Crystal & Space group & Case & Theory & Remark & Result & expt. \\
\hline
PtNiAl & P3m1 & - & PBE & - & volumetric mass density 11.29 g/cc; average nearest-neighbor distance ⟨d$_{NN}$⟩ 2.493 Å; unit cell dimension a 2.809 Å; cell parameter along the c axis 6.043 Å; mean distance between the nickel site and the 12 closest atoms 2.694 Å & - \\
Ni$_2$PtMn$_3$Sb$_3$ & No. 156 & - & SevenNet-0 (machine-learned potential) & - & heat of formation -0.25 eV per atom & - \\
InSe (indium monoselenide) & No. 62 & - & WC & doubtful: it includes the strain energy of another functional's geometry & heat of formation -0.37 eV per atom & InSe (phase not stated): formation enthalpy -118 kJ/mol, or -0.6115 eV/atom (298.15 K) \\
rock salt lithium iodide & - & - & r²SCAN & - & Poisson's ratio (Voigt–Reuss–Hill average) 0.229; polycrystalline longitudinal sound velocity 3.137 km s⁻¹; transverse elastic wave velocity in the polycrystal 1.861 km s⁻¹; Debye characteristic temperature from elastic data 203.5 K & Poisson's ratio 0.262 (NaCl structure, polycrystal, 298 K, Voigt-Reuss-Hill average of single-crystal constants, from single-crystal elastic constants), longitudinal speed of sound 2.85 km/s (298 K), transverse speed of sound 1.609 km/s (NaCl structure, polycrystal, derived from elastic constants and density, VRH average), Debye temperature 178 K (rocksalt, from elastic constants, low-temperature limit) \\
Ga$_2$InSb$_3$ & No. 119 & - & LDA & - & mean atomic volume 29.5 A^3/atom & - \\
ordered Ge$_{0.125}$Si$_{0.875}$C & No. 160 & ε_[0001] = -2%, uniaxial & PBE & - & theoretical minimum direct band gap 2.998 eV & - \\
HfSe$_2$ (hafnium diselenide) & - & 2D form & PW91 & - & theoretical band gap E$_g$ 0.64 eV & - \\
NbTa$_2$TiO$_8$ & No. 65 & - & PBEsol & - & theoretical band gap E$_g$ 0.00 eV & - \\
HfZrC2 & P4/mmm & - & PBE & - & near-Fermi-level density of states (DOS, window half-width ≈ 0.2 eV) 0.143 states/eV per atom & - \\
ordered Hf$_{0.5}$Zr$_{0.5}$O$_2$ & No. 88 & ε_[001] = +2.4%, uniaxial & PET-OMat-S (machine-learned potential) & - & mean atomic volume 11.6 A^3/atom & - \\
RbKH4N2 & Pm & +0.75% uniaxial strain along [100] & PET-OMAD-S (machine-learned potential) & - & mean atomic volume 13.9 A^3/atom & - \\
CrZrN$_2$ & No. 187 & - & r²SCAN+rVV10 & doubtful & average v$_F$ 2.738 10⁵ m/s & - \\
HfZrCSe & R3m & +1.2% biaxial strain in the (0001) plane & PBEsol & doubtful & average v$_F$ 5.253 10⁵ m/s & - \\
Mo$_3$TaS$_6$Se$_2$ & No. 44 & ε_[100] = +2%, uniaxial & AM05 & doubtful & near-Fermi-level density of states (DOS, window half-width ≈ 0.4 eV) 0.232 states/eV per atom & - \\
CdZnSi2O6 & R3 & - & RPBE+D3 & - & electron effective mass m* 0.32 m₀ & - \\
MgAl2CGe & P3m1 & - & LDA & - & near-Fermi-level density of states (DOS, window half-width ≈ 0.2 eV) 0.183 states/eV per atom & - \\
ordered Cd$_{0.25}$Zn$_{0.75}$S & No. 156 & +1.5% isotropic strain within the (0001) plane & PBE0@PBE & - & theoretical band gap E$_g$ 3.31 eV & Cd0.25Zn0.75S (alloy, P63mc): band gap 3.2 eV (film, optical absorption) \\
Pd$_2$Pt$_2$GeSi$_3$ & No. 6 & - & r²SCAN & - & unit cell dimension a 5.632 Å; b-axis length 3.580 Å; cell parameter along the c axis 6.075 Å; volumetric mass density 10.30 g/cc; average nearest-neighbor distance ⟨d$_{NN}$⟩ 2.438 Å; angle between the a and c axes of the conventional cell 90.09 degrees & - \\
Ni$_3$PtSi$_4$ & No. 6 & +3.38% shear, axes [100] and [010] & r²SCAN & - & theoretical band gap E$_g$ 0.00 eV & - \\
NaLiSb2Se4 & Pmm2 & +2% uniaxial strain along [001], other dimensions held & HSE06 & - & theoretical minimum direct band gap 0.565 eV & - \\
VTi$_2$TaO$_8$ & No. 8 & - & PBE & - & net magnetic moment μ 0.17 μB per atom & - \\
hessite (silver(I) telluride) & - & +3% shear, axes [010] and [100] & r²SCAN & - & E(ε) − E(0) 1.133 meV per atom; shear stress 0.526 GPa & - \\
ordered CdSe$_{0.5}$Te$_{0.5}$ & No. 160 & - & PET-MAD-S 1.6 (machine-learned potential) & - & mean atomic volume 32.0 A^3/atom & - \\
Sn4ZnSe5 & I4/mmm & at 3 GPa & PBEsol & doubtful & near-Fermi-level density of states (DOS, window half-width ≈ 0.2 eV) 0.115 states/eV per atom & - \\
RuFe & No. 123 & +1% strain along the [100] axis, no transverse cell relaxation & SevenNet-l3i5 (machine-learned potential) & - & E(ε) − E(0) 1.616 meV per atom; longitudinal stress in uniaxial tension (+) or compression (−) 4.069 GPa & - \\
MgKAs & No. 129 & - & AM05 & - & mean atomic volume 26.9 A^3/atom & - \\
ordered Sn$_{0.5}$Ge$_{0.5}$O$_2$ & No. 65 & - & PBEsol & - & mean atomic volume 10.8 A^3/atom & - \\
Sn$_2$Cu$_3$Ag$_3$ & No. 25 & - & LDA & doubtful: the k-mesh, or the interpolation on it, may be too coarse & near-Fermi-level density of states (DOS, window half-width ≈ 0.2 eV) 0.259 states/eV per atom & - \\
TiHf$_2$N$_3$ & No. 10 & - & PBE & - & theoretical band gap E$_g$ 0.00 eV & - \\
Y2Fe2O5 & Pbam & - & PBE+U & - & net magnetic moment μ 0.00 μB per atom & - \\
ordered W$_{0.5}$Mo$_{0.5}$S$_2$ & - & 2D form & LDA & - & ionization potential (IP) 6.04 eV & - \\
MoS$_2$ (molybdenum disulphide) & - & 2D form, using the MoSe$_2$ cell parameters & PBEsol & - & E$_{vac}$ − E$_{CBM}$ 4.80 eV & - \\